| Compound | Space group | Case | observed | Theory | Result |
|---|---|---|---|---|---|
| CoIrMnGe | F-43m | Sn-for-Ge substitution (Sn_{Ge}), 12.5% Sn-doped | - | GGA-PBEsol | cell length a 5.910 Å; average distance from the impurity site to the 8 nearest atoms 2.633 Å; ΔV_atom/V_atom 1.500 % |
| ordered InP0.5Sb0.5 | P1 | - | - | r²SCAN | cell length a 4.403 Å; b 7.608 Å; lattice parameter c 7.636 Å |
| Ba2CaTcO6 | I4/m | - | - | GGA-PBEsol | cell length a 5.851 Å; lattice parameter c 8.319 Å; theoretical density 5.931 g cm⁻³; average distance from each atom to its closest neighbor 2.120 Å; average bond length from Ba to its 12 closest atoms 2.938 Å |
| Pb7SSe4Te2 | I4mm | - | - | r²SCAN | cell length a 4.431 Å; lattice parameter c 44.17 Å |
| Al2GaN3 | C2/m | C-for-N substitution (C_{N}) (site 1 of 4), 1 in every 18 substituted | - | r²SCAN | cell length a 12.70 Å; b 2.905 Å; lattice parameter c 5.818 Å; average distance from the impurity site to the 6 nearest atoms 2.051 Å; ΔV_atom/V_atom 0.914 % |
| Mg2HfCu9 | R-3m | Pt substituting for Cu (site 1 of 3), 1 in 36 | - | GGA-PBEsol | cell length a 4.845 Å; lattice parameter c 24.10 Å; average distance from the impurity site to the 6 nearest atoms 2.521 Å; ΔV_atom/V_atom 0.793 % |
| CdZnSnSe4 | I-4 | Sb substituting for Sn, 1 in 5 | - | HSE | cell length a 5.869 Å; lattice parameter c 11.37 Å; average distance from the impurity site to the 4 nearest atoms 2.637 Å; ΔV_atom/V_atom 0.727 % |
| Ag3AsO4 | P-43n | Ni-for-As substitution (Ni_{As}), 1 in every 4 substituted | - | r²SCAN | cell length a 6.092 Å; average distance from the impurity site to the 4 nearest atoms 1.836 Å; ΔV_atom/V_atom -2.309 % |
| PtCe | Cmcm | - | a = 3.884, b = 10.845, c = 4.516 Å (diffraction, on the paper's own axes) | GGA-PBEsol | cell length a 3.789 Å; b 10.91 Å; lattice parameter c 4.342 Å; theoretical density 12.40 g cm⁻³; average distance from each atom to its closest neighbor 2.919 Å; shortest interatomic contact 2.919 Å |
| Nb4GaGe | P4/mcc | - | - | r²SCAN | cell length a 6.235 Å; lattice parameter c 5.257 Å; theoretical density 8.352 g cm⁻³; average distance from each atom to its closest neighbor 2.666 Å; shortest interatomic contact 2.629 Å |
| NiCo3Ti2 | R-3m | Sc-for-Ti substitution (Sc_{Ti}), 1 in every 8 substituted | - | r²SCAN | cell length a 4.676 Å; lattice parameter c 11.99 Å; average distance from the impurity site to the 16 nearest atoms 2.849 Å; ΔV_atom/V_atom 5.524 % |
| BiTlLiCs | R3m | Sn-for-Bi substitution (Sn_{Bi}), 1 in every 8 substituted | - | r²SCAN | cell length a 4.932 Å; lattice parameter c 21.43 Å; average distance from the impurity site to the 3 nearest atoms 2.836 Å; ΔV_atom/V_atom -0.566 % |
| AgNaF6 | R-3 | - | - | r²SCAN | cell length a 5.071 Å; lattice parameter c 14.61 Å |
| CuO | P42/mmc | under +1.5% of biaxial strain in the (001) plane | - | GGA-PBEsol | cell length a 2.942 Å; lattice parameter c 5.043 Å |
| BiInS2 | R-3m | - | - | r²SCAN | cell length a 3.753 Å; lattice parameter c 25.35 Å; theoretical density 6.250 g cm⁻³; average distance from each atom to its closest neighbor 2.650 Å; average bond length from Bi to its 2 closest atoms 2.770 Å |
| Pd4P | I41/a | - | Pd4P (amorphous): density = 10.22 g/cm³ | r²SCAN | cell length a 5.144 Å; lattice parameter c 11.20 Å; theoretical density 10.23 g cm⁻³; average distance from each atom to its closest neighbor 2.329 Å; shortest interatomic contact 2.329 Å |